We ran AMSET without the carriers' screening of phonons (r²SCAN's bands fitted to HSE06's, with spin-orbit coupling) on monoclinic mercury tungsten molybdenum selenide (Hg3W4Mo2Se12) [C2/m, no. 12] (temperature: 600, bands: hse06, carriers: electrons, doping: 19) and found that its thermoelectric power from AMSET for 10¹⁹ electrons/cm³ at 600 K is -498 μV K⁻¹. Experiment gives Y2Si2O7 (C2/m) a thermal conductivity of 6.3 W/(m K) (polycrystal, 295 K, steady-state thermoreflectance). When β-Y2Si2O7 [C2/m, no. 12] (temperature: 300) is calculated with r²SCAN, the κL,c(300 K) from DFT (r2SCAN) + phonon BTE is 8.37 W/mK. When the (10-12) facet of hexagonal barium beryllium silicide (BaBeSi) [P6_3/mmc, no. 194] is calculated with r²SCAN, the work function Φ is 2.71 eV. Experiment gives CaTe (Fm-3m) an optical gap of 4.1 eV and a density of 4.33 g/cm³ (B1). We ran r²SCANh on rock-salt CaTe [Fm-3m] and found that its calculated minimum vertical gap between the valence and conduction bands is 3.64 eV, its calculated band gap with SOC is 2.19 eV, its mass per unit volume is 4.28 g/cc and its formation energy with respect to competing phases is -1026 meV per atom. When Ba2PdO2F2 [I4/mmm] is calculated with r²SCAN, with independent particles, the Im(ñ) of the film at 365 nm is 0.48 and the optical constant n of the film at a wavelength of 365 nm is 2.18. We ran r²SCAN+rVV10 on the (10-14) facet of rhombohedral KZn4As2P [R-3m, no. 166] and found that its surface formation energy is 0.41 J m-2. When monoclinic potassium barium copper oxide (K8Ba7Cu8O15) [Pm, no. 6] is calculated with r²SCAN+U, the formation energy per atom is -1.77 eV per atom. We ran Boltzmann equation in r²SCAN on trigonal zinc hafnium nitride (ZnHfN2) [P3m1, no. 156] (temperature: 300, grain: 20) and found that its BTE-calculated mean phonon thermal conductivity κph at 300 K using the r²SCAN functional is 8.97 W/mK, its r2SCAN BTE phonon thermal conductivity κph in the direction of poorest heat conduction at 300 K is 7.31 W/mK, its κL,max/κL,min at 300 K (r2SCAN, BTE) is 1.34, its mean relative spectral width of the phonon modes at 300 K from Boltzmann transport theory at the r²SCAN level is 3.30 %, its Wigner coherence term as a fraction of the total lattice thermal conductivity at 300 K (r2SCAN, Boltzmann transport) is 2.31 % and its r2SCAN orientationally averaged lattice thermal conductivity κ_lat for 20 nm grains at 300 K is 3.7 W/mK. When Mn3Ta2O8 [I41/a] is calculated with r²SCAN+U, the maximum atomic magnetic moment μ_max is 4.30 μ_B, the saturation magnetic polarisation Js is 0.00 T and the energetic preference for ferromagnetism over the lowest-lying alternative ordering is -20 meV per magnetic atom. When the (11-20) surface of Hf4SeS3 [P-6m2] is calculated with r²SCAN, the surface formation energy is 1.81 J m-2. When monoclinic MoNCl [P2_1/m, no. 11] is calculated with r²SCAN, the average volume per atom is 16.6 A^3/atom. We ran r²SCAN on monoclinic zirconium niobium carbide (ZrNb5C5) [C2/m, no. 12] and found that its relative spread of the superconducting gap Δk across the Fermi surface in r2SCAN is 75 %, its coherence length ξ of the defect-free superconductor calculated with the r2SCAN functional is 245 nm, its London magnetic penetration depth of the defect-free crystal from r2SCAN is 68 nm, its r2SCAN-calculated λ × mean-squared phonon energy is 833 meV² and its logarithmic average phonon frequency ω_log in r2SCAN is 29.7 meV.